Computed values

[DFT-HSE06] TiPd2 (space group I4/mmm), -3% uniaxial strain along [100]: calculated band gap Eg = 0.00 eV
[DFT-r2SCAN] HfNi3Si4 (space group Pm), -4.5% biaxial strain in the (010) plane: calculated band gap Eg = 0.00 eV
[DFT-r2SCAN] Na4SO5 (space group I4): enthalpy of formation = -1.59 eV per atom
[MS-PBEl] Mg3HfTi2Ag6 (space group Cmmm): density of electronic states g(E) within roughly 0.4 eV on either side of the Fermi level = 0.584 states/eV per atom, spin polarisation in the vicinity of the Fermi level = 16.41 %, maximum spin magnetic moment on a single atom = 0.971 μB
[DFT-PBEsol] CrPt6Sn (space group P4/mmm): enthalpy of formation = -0.29 eV per atom
[HISS] CS2 (space group Pa-3): me* = 1.83 m_0
[DFT-PBEsol] Hf4Ga3Al (space group Pmm2): enthalpy of formation = -0.51 eV per atom
[DFT-PBEsol] LuFeSi (space group P4/nmm): enthalpy of formation = -0.71 eV per atom
[DFT (LDA)] AgAlS2 (space group P3m1), +4.5% shear strain between [1-100] and [0001] (remark: doubtful): me* = 0.37 m_0
[optB88-vdW] δ-TaN, at 5 GPa: cell volume per atom = 10.6 Å³ per atom [measured: TaN (P6/mmm) at ambient pressure: volume 11.31 Å³/atom (diffraction)]
[DFT-PBEsol] Rh6CuNiAl4 (space group I4/mmm), -2.4% biaxial strain in the (001) plane: a = 4.089 Å, cell length c = 18.15 Å, theoretical density = 9.276 g/cm³, average distance from each atom to its closest neighbor = 2.525 Å, d_min(Al–first shell) = 2.507 Å, maximum distance from Al to its first-shell neighbors = 3.096 Å
[DFT-r2SCAN] PbGe13Si2 (space group P3m1): density of electronic states g(E) within roughly 0.4 eV on either side of the Fermi level = 0.082 states/eV per atom
[TASK] AlO (space group Imm2), -3% biaxial strain in the (010) plane (remark: doubtful): orientationally averaged effective hole mass (harmonic average) = 1.014 m_0
[TPSS] BaNi3 (space group R-3m), +3% biaxial strain in the (0001) plane: density of electronic states g(E) within roughly 0.2 eV on either side of the Fermi level = 1.027 states/eV per atom, average electron speed at the Fermi level = 2.585 10⁵ m/s
[DFT-PBEsol] BaPbZr2O6 (space group Amm2): me* = 0.64 m_0
[GFN1-xTB (tight binding)] ordered In0.25Al0.75P0.75As0.25 (space group P3m1), on the lattice of GaAl3P3As: K0 = 82 GPa